Computed values

Within PBE0@PBE, the InGaP2 (110) surface (#31) (3.6 Å film) is found to have a conduction band minimum below the vacuum level of 3.87 eV.
Hf2TaTiSi8 (#6) was studied in PBEsol, where its mean Ti–neighbor distance (10 nearest neighbors) equals 2.676 Å and its mean Ta–neighbor distance (10 nearest neighbors) equals 2.727 Å.
SiGeO4 (C2221) was studied in PBE, where its mean Ge–neighbor distance (4 nearest neighbors) equals 1.756 Å.
Within r2SCAN, TaNbC2 (#187) is found to have a lattice constant a of 3.698 Å and a lattice parameter c of 4.428 Å.
A sheet of Hg2SiO4 (Fddd) (1 layer) was studied in PBE+D3(BJ), where its conduction band minimum below the vacuum level equals 3.86 eV.
Sn2HfGeN4 (#8) was studied in PBE, where its calculated largest energy gap near the Fermi level equals 1.363 eV and its calculated energy separation between the highest filled and lowest empty states equals 1.363 eV.
The point defect Ge(As) in RhAsI (#156) (1 in 9) was studied in PBE+D3(BJ), where its lattice constant a equals 3.784 Å, its lattice parameter c equals 5.325 Å, its average distance from the dopant site to its 3 nearest neighbors equals 2.434 Å and its atomic volume change ΔΩ/Ω0 equals 0.299 %.
Within PBE, YAuSn (P63mc) is found to have a lattice constant a of 4.705 Å, a lattice parameter c of 7.465 Å, a ρ_calc of 9.388 g/cc, a ⟨dNN⟩ of 2.883 Å and a min. internuclear distance of 2.821 Å. Experiment gives it a = 4.636, c = 7.373 Å (diffraction).
the LaZnSbO (100) surface (#129) (8.4 Å film) was studied in r2SCAN, where its surface energy per unit area equals 0.74 J/m².
A neutral Fe vacancy in L12 Pd3Fe (Pm-3m) (32-atom cell) was studied in PBEsol, where its mean outward relaxation of the nearest neighbours around the defect equals 0.003 Å and its maximum atomic displacement in the host lattice equals 0.003 Å.
Within WC, the zirconium (001) surface (#225) (11.2 Å film) is found to have a N(E) within ~0.2 eV of EF of 1.838 states/eV per atom.
Mo substituting for Mn in Mn (Fm-3m) (12.5% Mo) was studied in PBE (remark: doubtful: the cells may be in different spin or electronic states, so their differences needn't come from the stated change), where its N(E) within ~0.4 eV of EF equals 1.481 states/eV per atom, its spin polarization P close to the Fermi level equals 2.95 %, its total spin moment ms of the cell equals 3.142 μ_B and its maximum atom-resolved spin moment equals 2.056 μ_B.
Within PET-MAD-S 1.6 (machine-learned potential), In2Ga2Sb3P (#160) is found to have a stiffness matrix element C44 of 23.21 GPa, a maximum phonon frequency at Γ (simulation cell) of 313.2 cm-1, a ν (Hill average) of 0.284, an empirically predicted hardness HV of 3.604 GPa, a polycrystalline longitudinal sound velocity of 3.852 km s⁻¹ and a shear sound speed (polycrystalline) of 2.115 km s⁻¹.
Within PBEsol, In2Ga3As4Sb (#160) is found to have a formation energy from the elements of -0.20 eV atom⁻¹.
Within SevenNet-l3i5 (machine-learned potential), FeNi2 (I4/mmm) is found to have a lowest zone-centre optic mode frequency (negative when imaginary) of 158.8 cm-1.
Within PBEsol, the (001) surface of α-PbO2-type SnO2 (Pbcn) (5.2 Å film) is found to have a VBM depth below vacuum of 7.39 eV. Measurements on SnO2 (P42/mnm) find an ionisation energy of 8.6 eV.
beta-tin nitride was studied in PBEsol, where its volume equals 16.6 Å3/atom.
Within LDA, IrPd2Ni3Si3 (#38) is found to have a calculated band gap of 0.00 eV.
the Li3Mg2 (100) surface (#12) (14.4 Å film) was studied in PBE, where its surface energy per unit area equals 0.78 J/m².
Within r2SCAN, TiRuRhAl (#99) (remark: doubtful: differences from other cells or methods may come from unequal k-meshes, smearings or other settings) is found to have a stiffness matrix element C44 of 105.9 GPa.
Within PBEsol, NbTiO4 (#65) is found to have a volume of 11.0 Å3/atom.
Within r2SCAN+rVV10, a 2D form of graphite (carbon) (#194) (1 layer) (remark: without LO-TO splitting) is found to have a highest-frequency Γ mode without LO–TO splitting of 1596 cm-1.
The (001) surface of ZrSiSe (P4/nmm) (16.7 Å film) was studied in PBEsol, where its surface energy per unit area equals 0.29 J/m².
The point defect Ge(i) (q = 0) in PbSi2Ge3 (#156) (24-atom cell, from the pure elements) was studied in AM05 (remark: doubtful: it includes the strain energy of another functional's geometry), where its energy of formation equals 0.82 eV.